Computed values

## rhombohedral Ca$_{4}$IrO$_{6}$ (21$\bar{3}$1) surface (R$\bar{3}$c, no. 167)
DFT (r2SCAN) results
surface formation energy: 1.24 J/m^2

## orthorhombic ordered Ba$_{0.5}$Ca$_{0.5}$F$_{2}$ (041) surface (Cmc2$_{1}$, no. 36)
r2SCAN+rVV10 results
surface formation energy: 0.54 J/m^2

## CuMg2InS4 (I-42m)
Boltzmann equation in the hybrid HSE06 results
wave-like tunneling fraction of κ$_{L}$ at 300 K from the Boltzmann transport equation with HSE06: 2.68 %
κ$_{ph}$ anisotropy ratio (max/min, 300 K, HSE06-BTE): 1.23
lattice contribution to the thermal conductivity at 300 K, minimized over direction (Boltzmann equation, HSE06 hybrid functional): 6.57 W/m-K
HSE06-BTE average phonon linewidth normalized by frequency at 300 K: 2.49 %
directionally averaged HSE06 κ$_{L}$ at 300 K: 7.6 W/m-K

## Sc3TeI7 (P3m1)
DFT (r2SCAN) results
high-frequency dielectric constant ε$_{∞}$ (r2SCAN): 5.50

## rhombohedral barium hexafluorotitanate (11$\bar{2}$0) surface (R$\bar{3}$m, no. 166)
r2SCAN+U+rVV10 results
IP: 9.42 eV

## hexagonal ScGaO$_{3}$ (P6$_{3}$cm, no. 185)
DFT (r2SCAN) results
piezoelectric d coefficient for hydrostatic loading: 0.81 pC/N
algebraically smallest principal piezoelectric strain constant under a polar-axis field: -0.8 pC/N
largest shear piezoelectric strain constant: 2.7 pC/N
highest piezoelectric coupling k² for thickness-shear vibration: 0.5 %

## L21 Au$_{2}$HfIn
Meep, on r2SCAN results
wire-grid PER at 365 nm: 24.9 dB
transmittance of the wire-grid polariser at a wavelength of 365 nm: 65 %

## ZnAlPS (R3m)
Boltzmann equation in the hybrid HSE06 results
wave-like tunneling fraction of κ$_{L}$ at 300 K from the Boltzmann transport equation with HSE06: 0.41 %
κ$_{ph}$ anisotropy ratio (max/min, 300 K, HSE06-BTE): 1.18
lattice contribution to the thermal conductivity at 300 K, minimized over direction (Boltzmann equation, HSE06 hybrid functional): 19.73 W/m-K
HSE06-BTE average phonon linewidth normalized by frequency at 300 K: 0.83 %
directionally averaged HSE06 κ$_{L}$ at 300 K: 22.1 W/m-K

## orthorhombic YGa$_{4}$ (Imma, no. 74)
DFT (r2SCAN) results
highest Γ-point phonon frequency without LO–TO splitting: 207 cm-1
minimum optical vibrational frequency: 59 cm-1
frequency of Y vibrating in phase with its periodic images: 142 cm-1

## rhombohedral LiAl$_{2}$NbO$_{6}$ (R3, no. 146)
DFT (r2SCAN) results
shear modulus: 109 GPa
Young's modulus (Y): 273 GPa

## DyB2C2 (P4/mbm), (001) surface
DFT-PBEsol results
vacuum work function: 3.21 eV

## orthorhombic LaAgSi$_{2}$ (Cmcm, no. 63)
DFT (r2SCAN) results
transport spin polarisation P$_{t}$ (negative for minority spin): 0.00 %
minimum plasma energy ħω_p over all directions: 3.32 eV
largest plasma energy ħω_p along any direction: 4.03 eV
bulk resistivity times mean free path, ρ$_{0λ}$: 24.8 10⁻¹⁶ Ω m²
ρλ along the best axis: 21.5 10⁻¹⁶ Ω m²
resistivity times electron mean free path along the axis where the product is largest: 27.4 10⁻¹⁶ Ω m²

## hexagonal Mg$_{2}$Cu$_{3}$Ge (P6$_{3}$/mmc, no. 194)
DFT (r2SCAN) results
calculated band gap: 0.00 eV

## tetragonal Hg$_{4}$BeSe$_{5}$ (I$\bar{4}$, no. 82)
r2SCANh results
E$_{f}$: -0.41 eV/atom

## L12 TaRh3 (Pm-3m)
DFT (r2SCAN) results
average volume per atom: 14.4 Å³ per atom
observed: volume 14.38 Å³/atom (diffraction)

## orthorhombic CrAu$_{5}$ (Cmmm, no. 65)
r2SCAN+rVV10 results
magnetic moment: 0.00 Bohr magnetons per atom